Calculated properties

Formula & Space group & System & expt. & Theory & Remark & Result \\
\hline
RbCsH₄N₂ & Pm & +3% biaxial strain in the (001) plane & - & r²SCAN & - & lattice constant a 5.148 Å; lattice constant b 4.221 Å; lattice constant c 6.490 Å; density 3.004 g/cm³; mean distance to the nearest neighbour 1.521 Å; shortest distance from H to its first shell of neighbours 1.024 Å \\
AuPtLa₂ & R3m & - & - & r²SCAN & - & lattice constant a 4.272 Å; lattice constant c 21.87 Å; density 9.652 g/cm³; mean distance to the nearest neighbour 3.014 Å \\
B20 RuGe & P213 & +2.25% biaxial strain in the (111) plane & unstrained RuGe (FeSi type, P213): a = 4.846 Å (x-ray diffraction) & r²SCAN & - & lattice constant a 4.908 Å; density 9.769 g/cm³; mean distance to the nearest neighbour 2.458 Å; shortest distance from Ru to its first shell of neighbours 2.428 Å; longest distance from Ru to its first shell of neighbours 3.038 Å; strain normal to the (111) plane -1.232 % \\
AlGa₃InN₅ & R3m & -1.6% biaxial strain in the (0001) plane & - & HSE06 & - & lattice constant a 3.174 Å; lattice constant c 40.09 Å; density 5.995 g/cm³; mean distance to the nearest neighbour 1.934 Å; shortest distance from Ga to its first shell of neighbours 1.914 Å; longest distance from Ga to its first shell of neighbours 1.951 Å \\
TiS2 & P63mc & +2.4% biaxial strain in the (0001) plane & unstrained TiS2 (P-3m1): density = 3.22 g/cm³ (293 K) & r²SCAN+D3(BJ) & - & lattice constant a 3.486 Å; lattice constant c 11.47 Å; density 3.081 g/cm³; mean distance to the nearest neighbour 2.435 Å; shortest distance from S to its first shell of neighbours 2.433 Å; longest distance from S to its first shell of neighbours 2.437 Å \\
ordered Mg₀.₅Cd₀.₅Te & P4̄m2 & -1.2% biaxial strain in the (001) plane & - & r²SCAN & - & lattice constant a 4.556 Å; lattice constant c 6.587 Å; density 4.760 g/cm³; mean distance to the nearest neighbour 2.799 Å; shortest distance from Cd to its first shell of neighbours 2.834 Å; longest distance from Cd to its first shell of neighbours 2.834 Å \\
KNaSn2Cl6 & R3 & - & - & r²SCAN & - & lattice constant a 7.695 Å; lattice constant c 18.90 Å; density 2.633 g/cm³; mean distance to the nearest neighbour 2.665 Å \\
Pb₂Au₂LiNaTe₄ & P2 & -2% uniaxial strain along [100] & - & HSE06 & - & lattice constant a 7.641 Å; lattice constant b 5.006 Å; lattice constant c 8.245 Å; density 7.202 g/cm³; mean distance to the nearest neighbour 2.788 Å; shortest distance from Te to its first shell of neighbours 2.586 Å \\
Zn₂CdMgS₄ & I4̄2m & +1.5% uniaxial strain along [110] & - & r²SCAN & - & lattice constant a 5.594 Å; lattice constant c 11.15 Å; density 3.768 g/cm³; mean distance to the nearest neighbour 2.389 Å; shortest distance from Zn to its first shell of neighbours 2.355 Å; longest distance from Zn to its first shell of neighbours 2.364 Å \\
Pb3SnS4 & R-3m & - & - & HSE06 & - & lattice constant a 4.193 Å; lattice constant c 41.09 Å; density 6.914 g/cm³; mean distance to the nearest neighbour 2.957 Å \\
Ga₂In₂S₃Se & Cm & - & - & r²SCAN+D3(BJ) & - & lattice constant a 16.27 Å; lattice constant b 3.758 Å; lattice constant c 6.529 Å; density 4.566 g/cm³; mean distance to the nearest neighbour 2.386 Å; β of the conventional cell 97.56 ° \\
In3AlSb2As2 & C2 & at 0.5 GPa & - & HSE06 & - & lattice constant a 13.79 Å; lattice constant b 6.212 Å; lattice constant c 6.205 Å; density 5.332 g/cm³; mean distance to the nearest neighbour 2.588 Å; shortest distance from As to its first shell of neighbours 2.475 Å \\
Sn₂ZrS₃Se₃ & P3m1 & +0.75% uniaxial strain along [11-20] & - & r²SCAN+D3(BJ) & - & lattice constant a 3.740 Å; lattice constant c 18.14 Å; density 4.978 g/cm³; mean distance to the nearest neighbour 2.615 Å; shortest distance from Sn to its first shell of neighbours 2.590 Å; longest distance from Sn to its first shell of neighbours 2.690 Å \\
GaHf₂N & R3m & at 2.5 GPa & - & r²SCAN & - & lattice constant a 3.175 Å; lattice constant c 20.90 Å; density 12.03 g/cm³; mean distance to the nearest neighbour 2.385 Å; shortest distance from Hf to its first shell of neighbours 2.214 Å; longest distance from Hf to its first shell of neighbours 2.249 Å \\
Bi₂SrO₆ & P3̄1m & - & a = 5.541, c = 5.34 Å (diffraction) & r²SCAN & - & lattice constant a 5.571 Å; lattice constant c 5.366 Å; density 6.925 g/cm³; mean distance to the nearest neighbour 2.163 Å \\
Sn₅Si₂C & P3m1 & at 4 GPa & - & r²SCAN & - & lattice constant a 4.080 Å; lattice constant c 13.70 Å; density 5.566 g/cm³; mean distance to the nearest neighbour 2.374 Å; shortest distance from C to its first shell of neighbours 1.882 Å; longest distance from C to its first shell of neighbours 1.882 Å \\
TaCsOCl₄ & C2 & - & - & r²SCAN & doubtful: two programs disagree under PBEsol & lattice constant a 12.62 Å \\
InScY₂N₄ & P4/mmm & -1.5% biaxial strain in the (001) plane & - & r²SCAN & - & lattice constant a 4.693 Å; lattice constant c 4.785 Å; density 6.202 g/cm³; mean distance to the nearest neighbour 2.346 Å; shortest distance from In to its first shell of neighbours 2.346 Å; longest distance from In to its first shell of neighbours 2.392 Å \\
FeNaS₃ & R3̄ & +1% biaxial strain in the (0001) plane & - & r²SCAN & - & lattice constant a 6.017 Å; lattice constant c 18.47 Å; density 3.011 g/cm³; mean distance to the nearest neighbour 2.351 Å; shortest distance from Na to its first shell of neighbours 2.892 Å; longest distance from Na to its first shell of neighbours 3.392 Å \\
Ga₄InP₂As₃ & R3m & - & - & r²SCAN & - & lattice constant a 4.009 Å; lattice constant c 49.19 Å; density 4.949 g/cm³; mean distance to the nearest neighbour 2.417 Å \\
Al₂GaAs₃ & I4̄m2 & at 1 GPa & - & r²SCAN & - & lattice constant a 3.999 Å; lattice constant c 16.92 Å; density 4.278 g/cm³; mean distance to the nearest neighbour 2.445 Å; shortest distance from Ga to its first shell of neighbours 2.449 Å; longest distance from Ga to its first shell of neighbours 2.449 Å \\
Pd₅Co & P6̄2m & - & - & PBEsol & - & lattice constant a 4.693 Å; lattice constant c 4.428 Å; density 11.62 g/cm³; mean distance to the nearest neighbour 2.680 Å \\
CdPdAu6 & I4/mmm & at 2 GPa & - & r²SCAN & - & lattice constant a 4.065 Å; lattice constant c 16.62 Å; density 16.94 g/cm³; mean distance to the nearest neighbour 2.874 Å; shortest distance from Cd to its first shell of neighbours 2.874 Å; longest distance from Cd to its first shell of neighbours 2.887 Å \\
Li₂H₄O₂BrI & Pmm2 & -1% uniaxial strain along [001] & - & r²SCAN & - & lattice constant a 4.226 Å; lattice constant b 6.209 Å; lattice constant c 5.406 Å; density 3.005 g/cm³; mean distance to the nearest neighbour 1.496 Å; shortest distance from Li to its first shell of neighbours 2.030 Å \\